First-principles data

When InCuAgY (space group F-43m) is calculated with DFT-PBEsol, the atomic volume is 19.0 Å3/atom.
We ran MACE-MPA-0 (machine-learned potential) on MgPb5Se3Te3 (space group P3m1) and found that its atomic volume is 31.1 Å3/atom.
We ran DFT-r2SCAN on Au4InSb3 (space group Cmmm) (+0.75% biaxial strain in the (010) plane) and found that its atomic volume is 23.3 Å3/atom.
In experiments on CO2 (Pa-3), the volume is 14.82 Å³/atom (150 K, diffraction). We ran SevenNet-0+D3(BJ) (machine-learned potential) on CO2 (space group Pbcn) and found that its atomic volume is 14.8 Å3/atom.
When CrCo4Ga3 (space group P4/mmm) (at 16 GPa) is calculated with PET-OMat-S (machine-learned potential), the atomic volume is 11.0 Å3/atom.
When CsIO3 (R3m) is measured, the volume is 20.37 Å³/atom (296 K, diffraction). When CsIO3 (space group R3m) is calculated with DFT-PBEsol, the atomic volume is 19.6 Å3/atom.
We ran r2SCAN+D3(BJ) on C32H26P2O4 (space group P-1) and found that its atomic volume is 9.4 Å3/atom.
When C2H3P (space group Cmc2_1) is calculated with rVV10 (remark: doubtful: two programs disagree under rVV10), the atomic volume is 13.0 Å3/atom.
When SnCd4SiO8 (space group P2/m) (pressurized to 6 GPa) is calculated with MACE-MPA-0 (machine-learned potential), the atomic volume is 11.8 Å3/atom.
When AgW2Te4 (space group P3m1) is calculated with vdW-DF3-opt2, the atomic volume is 24.7 Å3/atom.
We ran GFN1-xTB (tight binding) on Ti7Te (space group Fm-3m) (at 9 GPa) and found that its atomic volume is 17.2 Å3/atom.
When In2Y2La2O (space group I4/mmm) is calculated with DFT-HSE06, the atomic volume is 27.5 Å3/atom.